Formula & Symmetry & Case & Method & Remark & Result & experiment \\
\hline
ordered Ge$_{0.5}$Si$_{0.5}$O$_{2}$ & Cmmm & -1.2% axial strain in the [100] direction & r2SCAN & without LO-TO splitting & highest phonon wavenumber at q = 0 (without LO–TO splitting) 919 cm-1 & - \\
cubic SRO & - & P = 5 GPa & r2SCAN+rVV10 & doubtful: the run may have ended in a false, metastable or unconverged electronic or spin state & magnetic moment 0.00 μ_B/atom & SrRuO3 (perovskite) at ambient pressure: saturation moment per atom 0.32 μB (approximate, ground state) \\
MoS$_{2}$Se$_{2}$Sn & P3m1 & - & r2SCAN+rVV10 & doubtful: it includes the strain energy of another functional's geometry & ΔH$_{f}$ -0.47 eV per atom & - \\
AlAs$_{2}$Ga$_{3}$N$_{2}$ & Cmm2 & (001) in-plane biaxial strain of -2% & PBEsol & - & density of states N(E) averaged over approximately E$_{F}$ ± 0.2 eV 0.168 states/eV per atom; strain energy 5.567 meV atom⁻¹; average in-plane stress (tensile positive) -2.937 GPa & - \\
CN$_{4}$Zr$_{5}$ & I4/m & - & MACE-MPA-0 (machine-learned potential) & - & V/N 12.4 Å³ per atom & - \\
BiPb & P4/mmm & fixed NaBi cell & SevenNet-0 (machine-learned potential) & - & G$_{Hill}$ 6.43 GPa; modulus of elasticity (Hill average) 18.70 GPa; elastic stiffness c11 80.36 GPa; elastic stiffness c12 58.76 GPa; elastic stiffness c13 67.02 GPa; elastic stiffness c33 79.47 GPa & - \\
Co$_{2}$CuPt & Cm & - & PBEsol & - & magnetic moment 0.91 μ_B/atom & - \\
ordered Ga$_{0.75}$Al$_{0.25}$As & P3m1 & +1.5% axial strain in the [0001] direction & MACE-MPA-0+D3(BJ) (machine-learned potential) & - & lowest Γ-point phonon frequency excluding acoustic modes (imaginary reported as negative) 50.09 cm-1 & - \\
MnSn2 & Fddd & - & MACE-MPA-0 (machine-learned potential) & not the ground state & ΔH$_{f}$ -0.01 eV per atom & MnSn2 (tetragonal, I4/mcm): formation enthalpy -27.4 kJ/mol (298 K) \\
HfZrC2O8 & I-4m2 & at 1.5 GPa & vdW-DF-cx & - & V/N 9.3 Å³ per atom & - \\
MgGe2ZrO5 & P3m1 & - & rSCAN & - & calculated min. direct gap 1.476 eV & - \\
HfZrMo4 & F-43m & - & PET-OMat-S (machine-learned potential) & - & ΔH$_{f}$ -0.15 eV per atom & - \\
Na6ZnSn2 & C2/m & +2.4% biaxial strain in the (010) plane & PBEsol & - & V/N 28.7 Å³ per atom & unstrained Na6ZnSn2 (C2/m): volume 28.26 Å³/atom (293 K, diffraction) \\
CuPt-ordered Al$_{0.5}$Ga$_{0.5}$As & - & - & PBE & - & D$_{calc}$ 4.325 g/cc; mean NN distance 2.484 Å; a-axis lattice constant 4.061 Å; cell parameter along the c axis 19.88 Å; mean As-site bond distance (CN = 4) 2.486 Å & - \\
TiSi2O6 & C2 & - & r2SCAN & - & lowest Γ-point phonon frequency excluding acoustic modes (imaginary reported as negative) 89.37 cm-1; ⟨ε$_{∞}$⟩ 2.770; zero-frequency electronic refractive index (directional average) 1.664 & - \\
CdO (cadmium oxide) & P4$_{2}$/mnm & - & PBE+D3(BJ) & - & D$_{calc}$ 6.142 g/cc; mean NN distance 2.178 Å; a-axis lattice constant 6.136 Å; cell parameter along the c axis 3.688 Å; d$_{min}$(Cd–any atom) 2.178 Å & CdO (rock-salt, Fm-3m): density 8.15 g/cm³ \\